Calculated properties

BaSn in Cmcm / DFT-PBEsol / density: 5.538 g/cm^3 / nearest-neighbor distance averaged over all atoms: 3.277 Å / cell parameter a: 5.280 Å / b: 12.54 Å / cell length c: 4.637 Å / Sn-site bond length averaged over the 2 nearest neighbours: 2.952 Å; vs experiment: a = 5.31, b = 12.485, c = 4.65 Å (diffraction, on the paper's own axes)
AgCuPdBi in #216 / PET-MAD-S 1.6 (machine-learned potential) / elastic constant C<sub>11</sub>: 84.38 GPa / elastic constant C<sub>12</sub>: 100.1 GPa / elastic constant C<sub>44</sub>: -11.09 GPa
hexagonal lanthanum oxysulfide in #164, +2.4% uniaxial strain along [0001] / PW91 / direction-averaged hole mass m<sub>h</sub> (harmonic mean): 1.419 m_0
CdCo<sub>4</sub>O<sub>5</sub> in #119 / DFT-r2SCAN / density: 5.675 g/cm^3 / nearest-neighbor distance averaged over all atoms: 1.992 Å / cell parameter a: 3.321 Å / cell length c: 22.72 Å / Co-site bond length averaged over the 4 nearest neighbours: 1.970 Å
Sn5C7Si4 in P3m1 / DFT (LDA) / V/N: 14.2 Å³ per atom
Sc<sub>2</sub>InAlN<sub>4</sub> in #10, -3% biaxial strain in the (010) plane / DFT-PBE / longest N bond length in the first coordination shell: 2.267 Å / ε<sub>⊥</sub> (normal to the (010) plane): 1.749 %
IrAgCu4 in Pm / DFT-PBEsol / DOS near E<sub>F</sub> (about ±0.2 eV): 0.551 states/eV per atom
Si3C in R3m, at 20 GPa / Tersoff (force field) (remark: doubtful: it relaxed to a cell whose proportions differ from the given one's by over 8%) / V/N: 12.6 Å³ per atom
ordered Ge<sub>2.5</sub>Si<sub>0.5</sub>N<sub>4</sub> in #6, at 10 GPa / DFT-PBE / V/N: 11.9 Å³ per atom
AlPSe<sub>4</sub> in #23 / DFT (LDA) / calculated E<sub>gap</sub>: 0.88 eV
AlSb in F-43m, +4.5% biaxial strain in the (111) plane, other dimensions held / DFT-PBEsol / softest optical mode frequency at q = 0 (negative if unstable): 276.1 cm⁻¹
tin monoxide, two-dimensional (2D) nanosheet / HSE06@PBE / electron affinity (EA): 2.11 eV